Ba2GaSn6(110) surface (space group Fm-3m), slab thickness = 10.8 Å / hybrid DFT (HSE06) / theoretical energy band gap 0.00 eV
CsGaH4 (space group Pnma), (100) surface, 14.8 Å film / DFT (PBEsol) (remark: doubtful: the cells may differ in a second way, such as a distortion that only some of them made, so their differences needn't come from the stated change) / theoretical energy band gap 4.34 eV
CsRb2Cr3Se6 (space group Cm) / mBEEF / theoretical energy band gap 1.36 eV
Co3In2O8 (space group C2/m) / hybrid DFT (HSE06) (remark: doubtful) / theoretical energy band gap 0.77 eV
magnesium germanium phosphide (space group Fdd2) / hybrid DFT (HSE06) / theoretical energy band gap 2.13 eV; vs observed: MgGeP2 (sphalerite, F-43m): band gap 2.0 eV
VWTaC3 (space group P3m1) / rev-vdW-DF2 / theoretical energy band gap 0.00 eV
CsRb3Pd2H4 (space group Amm2) / N12 / theoretical energy band gap 1.01 eV
SrTiN2(100) surface (space group P4/nmm), slab thickness = 9.6 Å / HSE12+SOC / theoretical energy band gap 2.89 eV; vs observed: bulk SrTiN2 (P4/nmm): band gap 1.63 eV (polycrystal, optical absorption edge)
Zn2Al7 (space group P-31m) / hybrid DFT (HSE06) / theoretical energy band gap 0.00 eV
TaTe3 (space group P21/m), sheet, 1-layer / DFT-LDA / theoretical energy band gap 0.00 eV
SrGaNbO5 (space group C2/c) / DD-RSH-CAM / theoretical energy band gap 5.89 eV
Hf3ZrSe6Te2 (space group Cm), sheet, layer count 2 / DFT (r2SCAN) / theoretical energy band gap 0.25 eV